Calculated properties

* alpha-KHF2: revPBE (remark: without LO-TO splitting) highest optical phonon frequency at Γ 1344 cm-1 [experiment: highest zone-centre phonon = 1450 cm⁻¹ (infrared absorption between 90 and 293 K)]
* zircon-type VGdO4: PBE+D3 lattice parameter a 7.217 angstrom, cell length c 6.348 angstrom [experiment: a = 7.211, c = 6.35 Å (zircon type, X-ray diffraction)]